PtPd₅ (Cmmm) by r2SCAN (remark: without LO-TO splitting) => highest optical phonon frequency at Γ 216 cm^-1
LaPt2Al (R-3m) by PBEsol (remark: without LO-TO splitting) => highest optical phonon frequency at Γ 319 cm^-1
SeTe₂ (P1), +1% biaxial strain parallel to (001), zero out-of-plane strain by r²SCAN+D3(BJ) (remark: without LO-TO splitting) => highest optical phonon frequency at Γ 176 cm^-1
montroydite (HgO), +3.38% [100]/[001] shear strain by r²SCAN+D3(BJ) (remark: without LO-TO splitting) => highest optical phonon frequency at Γ 593 cm^-1
1T-TaSe2 (P-3m1) by rev-vdW-DF2 (remark: without LO-TO splitting) => highest optical phonon frequency at Γ 262 cm^-1
In3GaAs4 (P-4m2), on the lattice of In3GaSb4 by PBEsol (remark: without LO-TO splitting) => highest optical phonon frequency at Γ 189 cm^-1
AgInTe₂ (P4̄m2) by r2SCAN (remark: without LO-TO splitting) => highest optical phonon frequency at Γ 173 cm^-1; vs measured: AgInTe2 (I-42d): highest zone-centre phonon = 168 cm⁻¹ (far-infrared reflectivity)
RaAu₂F₆ (Immm) by r2SCAN (remark: without LO-TO splitting) => highest optical phonon frequency at Γ 524 cm^-1
beta-ZrSi (Cmcm), +2.4% axial strain along [010] at fixed cross-section by PBEsol (remark: without LO-TO splitting) => highest optical phonon frequency at Γ 394 cm^-1
HfO₂ (C2/m) by r2SCAN (remark: without LO-TO splitting) => highest optical phonon frequency at Γ 793 cm^-1; vs measured: HfO2 (P21/c): highest zone-centre phonon = 773 cm⁻¹ (Raman scattering)
VW₂ (I4/mmm) by r2SCAN (remark: without LO-TO splitting) => highest optical phonon frequency at Γ 312 cm^-1
ordered Cs₀.₅Rb₀.₅VAs₂ (F4̄3m) by PBEsol (remark: without LO-TO splitting) => highest optical phonon frequency at Γ 359 cm^-1
In₂BiSbSe₄ (P2/m) by PET-OMAD-S (machine-learned potential) (remark: without LO-TO splitting) => highest optical phonon frequency at Γ 149 cm^-1
K₂AlO₂F (P3̄m1), with the lattice vectors of K₂RhO₂F by PBEsol (remark: without LO-TO splitting) => highest optical phonon frequency at Γ 580 cm^-1
CsCl-type CoSi (Pm3̄m), -0.75% biaxial strain parallel to (001) by PET-OMat-S (machine-learned potential) (remark: without LO-TO splitting) => highest optical phonon frequency at Γ 271 cm^-1; vs measured: unstrained CoSi (P213): highest zone-centre phonon = 420 cm⁻¹ (single crystal, infrared reflectivity)
Ti₄Mo₄C₃N (I4mm) by r2SCAN (remark: without LO-TO splitting) => highest optical phonon frequency at Γ 687 cm^-1